DFT results

Q: What does WC give for Ti3N2O3 (Cmc21)?
A: The enthalpy of formation is -2.63 eV/atom.

Q: What does r2SCAN+rVV10 give for hexagonal AlGa₂N₃ (P-6m2)?
A: The theoretical band gap Eg is 1.87 eV.
In experiments on AlGa2N3 (alloy, P63mc), the band gap is 4.09 eV (film, photoluminescence peak).